{"formula": "(001)-oriented alpha-WSi2 surface", "case": "15.6 Å slab", "xc": "DFT-PBEsol", "avg. NN distance r_NN [Å]": 2.567, "film thickness measured between the outermost atomic centers [Å]": 14.20, "shortest interatomic distance [Å]": 2.531}
{"formula": "Sc3AlN4", "sg": "Pm-3m", "xc": "revPBE", "remark": "doubtful: it includes the strain energy of another functional's geometry", "energy of mixing ΔE_mix (reference states: ScN and AlN, both in space group Fm-3m) [meV/atom]": 120.9}
{"formula": "HfSiO4", "sg": "F-43m", "case": "(110) surface, 11.7 Å film", "xc": "DFT-r2SCAN", "computed bandgap energy [eV]": 1.15, "measured": "bulk HfSiO4 (amorphous): band gap = 6.0 eV"}
{"formula": "In2S3", "sg": "R-3", "case": "(11-20) surface, 12.9 Å film", "xc": "DFT-r2SCAN", "remark": "doubtful: it includes the strain energy of another functional's geometry", "surface formation energy [J/m^2]": 0.41}
{"formula": "(110)-oriented TaWO4 surface", "sg": "I41md", "case": "4.9 Å slab", "xc": "DFT-PBEsol", "electronic density of states near the Fermi level (within about 0.2 eV) [states/eV per atom]": 0.372}
{"formula": "FeCoNi", "sg": "P3m1", "xc": "PET-OMat-S (machine-learned potential)", "polycrystalline shear modulus in the Voigt-Reuss-Hill approximation [GPa]": 63.78, "polycrystalline Young's modulus (Hill) [GPa]": 171.8, "C11 [GPa]": 334.9, "C12 [GPa]": 146.7, "C13 [GPa]": 84.88, "C33 [GPa]": 378.8, "measured": "FeCoNi (alloy, Fm-3m): shear modulus = 65 GPa (isotropic average from single-crystal sound velocities); FeCoNi (Fm-3m): Young's modulus = 162 GPa (polycrystal)"}
{"formula": "TaNbN2", "sg": "P-6m2", "xc": "SevenNet-0 (machine-learned potential)", "formation energy [eV/atom]": -1.01}
{"formula": "Cs2SeBr6", "sg": "Fm-3m", "case": "(111) surface, 18.5 Å film", "xc": "SCAN", "remark": "doubtful: it includes the strain energy of another functional's geometry", "surface formation energy [J/m^2]": 0.10}
{"formula": "Ce3ZrO8", "sg": "Pm-3m", "xc": "MACE-MPA-0 (machine-learned potential)", "remark": "doubtful: the cell and its end members may not have kept one structure", "energy of mixing ΔE_mix (reference states: CeO2 and ZrO2, both in space group Fm-3m) [meV/atom]": 18.02}
{"formula": "(100)-oriented RbHg2 surface", "sg": "Imma", "case": "8.0 Å slab", "xc": "DFT-r2SCAN", "remark": "doubtful: it includes the strain energy of another functional's geometry", "surface formation energy [J/m^2]": 0.26}
{"formula": "In4AlGaAs4Sb2", "sg": "C2", "xc": "DFT-PBEsol", "formation energy [eV/atom]": -0.18}
{"formula": "(11-20)-oriented NaYbS2 surface", "sg": "R-3m", "case": "5.8 Å slab", "xc": "DFT-PBEsol", "surface formation energy [J/m^2]": 1.04}
{"formula": "FeB-type TiB", "case": "neutral Vac_B defect, periodic cell with 32 atoms", "xc": "DFT-r2SCAN", "electronic density of states near the Fermi level (within about 0.4 eV) [states/eV per atom]": 0.539}
{"formula": "NbWSe4", "sg": "Pmmn", "case": "isolated sheet, 1 ML", "xc": "DFT-PBE", "vacuum work function [eV]": 5.38}
{"formula": "Hf4CN", "sg": "Cmmm", "case": "(010) surface, 3.8 Å film", "xc": "DFT-PBEsol", "surface formation energy [J/m^2]": 2.34}
{"formula": "Al6SbP2As3", "sg": "P31m", "xc": "SCAN", "effective mass of electrons [m_e]": 0.31}
{"formula": "(100)-oriented Ti3MoN2 surface", "sg": "Imm2", "case": "8.3 Å slab", "xc": "DFT-PBEsol", "electronic density of states near the Fermi level (within about 0.2 eV) [states/eV per atom]": 0.751}
{"formula": "(11-20)-oriented HgZnS2 surface", "sg": "P3m1", "case": "7.9 Å slab", "xc": "AM05", "electron affinity (EA) [eV]": 4.04}
{"formula": "W4Ge3Si5", "sg": "Cm", "case": "Zr_W defect (site 2 of 4), on 1 of 12 sublattice sites", "xc": "DFT-PBEsol", "electronic density of states near the Fermi level (within about 0.4 eV) [states/eV per atom]": 0.222}
{"formula": "ScTlSe2", "sg": "R-3m", "xc": "HSEsol", "computed bandgap energy [eV]": 1.06}
{"formula": "TaWCo3Cu", "sg": "R3m", "xc": "DFT-PBE", "electronic density of states near the Fermi level (within about 0.4 eV) [states/eV per atom]": 1.296}
{"formula": "CuPt-ordered Ga2PAs", "case": "Sb_As defect, on 1 of 7 sublattice sites", "xc": "DFT-PBEsol", "remark": "doubtful", "substitutional energy [eV]": 0.73}
{"formula": "Ge2Sc2S5", "sg": "P-3m1", "case": "isolated sheet, 1 ML", "xc": "rev-vdW-DF2", "energy of cleavage [J/m^2]": 0.29}
{"formula": "Ba2PbHfO6", "sg": "P4/mmm", "case": "F_O defect (next to 1 Hf and 1 Pb), on 1 of 24 sublattice sites", "xc": "WC", "remark": "doubtful: it includes the strain energy of another functional's geometry", "substitutional energy [eV]": -1.30}
{"formula": "KAgCu6O4", "sg": "R-3m", "xc": "DFT-PBEsol", "remark": "doubtful: the cell and its end members may not have kept one structure", "energy of mixing ΔE_mix (reference states: AgCu3O2 and KCu3O2, both in space group R-3m) [meV/atom]": 30.27}
{"formula": "Ni6GaSi", "sg": "P4/mmm", "xc": "DFT-PBEsol", "max. atomic spin moment m_s [μ_B]": 0.130}
{"formula": "ilmenite LiNbO3", "case": "neutral Nb_Li defect, periodic cell with 40 atoms", "xc": "DFT-PBE", "avg. 1NN radial relaxation around the defect (+ outward, − inward) [Å]": -0.095, "maximum host-atom displacement Δr_max [Å]": 0.262}
{"formula": "B2 RuAl", "case": "Pt_Ru defect, on 1 of 16 sublattice sites", "xc": "DFT-r2SCAN", "remark": "doubtful", "electronic density of states near the Fermi level (within about 0.4 eV) [states/eV per atom]": 0.637}
{"formula": "B6P", "sg": "R-3m", "case": "neutral Vac_B defect (next to 6 B), periodic cell with 28 atoms", "xc": "DFT-r2SCAN", "avg. 1NN radial relaxation around the defect (+ outward, − inward) [Å]": 0.040, "maximum host-atom displacement Δr_max [Å]": 0.257}
{"formula": "NaLiZn3Te4", "sg": "P-43m", "xc": "WC", "effective mass of electrons [m_e]": 0.11}
{"formula": "(100)-oriented Ta2WMo2 surface", "sg": "C2/m", "case": "13.0 Å slab", "xc": "DFT-PBEsol", "surface formation energy [J/m^2]": 3.24}
{"formula": "Ba3ZrRu2O9", "sg": "P63/mmc", "xc": "DFT-PBE", "electronic density of states near the Fermi level (within about 0.4 eV) [states/eV per atom]": 0.417, "electron spin polarization in an energy window around E_F [%]": -26.77, "max. atomic spin moment m_s [μ_B]": 0.622}